{"compound": "MgRuO₃", "space_group": "#148", "method": "DFT (LDA)", "remark": "doubtful: it includes the strain energy of another functional's geometry", "formation energy [eV/atom]": -2.0}
{"compound": "Co₈GeSi₇", "space_group": "#146", "method": "rSCAN", "remark": "doubtful: it includes the strain energy of another functional's geometry", "formation energy [eV/atom]": -0.4}
{"compound": "AuAg2Sb2", "space_group": "Aea2", "method": "DFT (r2SCAN)", "remark": "doubtful: it includes the strain energy of another functional's geometry", "formation energy [eV/atom]": 0.1}
{"compound": "K₂Nb₄Cr₂O₁₃", "space_group": "#12", "method": "PBE+U", "formation energy [eV/atom]": -2.7}
{"compound": "SnGeSi₁₄", "space_group": "#111", "method": "PET-OMAD-S (machine-learned potential)", "formation energy [eV/atom]": 0.0}
{"compound": "Li₂TaNbO₆", "space_group": "#148", "method": "DFT (PBEsol)", "formation energy [eV/atom]": -2.7}
{"compound": "CsCl-type TiCo", "expt.": "formation enthalpy = -82.6 kJ/mol (298 K, direct synthesis calorimetry)", "method": "DFT (PBE)", "remark": "doubtful", "formation energy [eV/atom]": -0.4}
{"compound": "Fe3SO6", "space_group": "R3", "method": "DFT (LDA)", "remark": "doubtful: it includes the strain energy of another functional's geometry", "formation energy [eV/atom]": -1.2}